Simulation summary

- HfS2 (hafnium disulphide) (space group P-3m1, No. 164), cell parameters taken from HfSe2: LDA (remark: without LO-TO splitting) highest-frequency Γ mode without LO–TO splitting 315 1/cm; vs lab value: unstrained HfS2 (1T, P-3m1): highest zone-centre phonon = 337.4 cm⁻¹ (single crystal, 300 K, Raman scattering)
- α-cristobalite SiO2 (space group P41212), at 6 GPa: Vashishta (force field) (remark: doubtful: it relaxed to a cell whose proportions differ from the given one's by over 8%; without LO-TO splitting) highest-frequency Γ mode without LO–TO splitting 667 1/cm; vs lab value: SiO2 (P41212) at ambient pressure: highest zone-centre phonon = 1196 cm⁻¹ (powder, infrared spectroscopy)
- SnSi7 (space group P-43m), +1% uniaxial strain along [110]: PET-OMat-S (machine-learned potential) (remark: without LO-TO splitting) highest-frequency Γ mode without LO–TO splitting 474 1/cm
- LaPt2Ti (space group Fm-3m, No. 225): r²SCAN (remark: not the ground state; without LO-TO splitting) highest-frequency Γ mode without LO–TO splitting 156 1/cm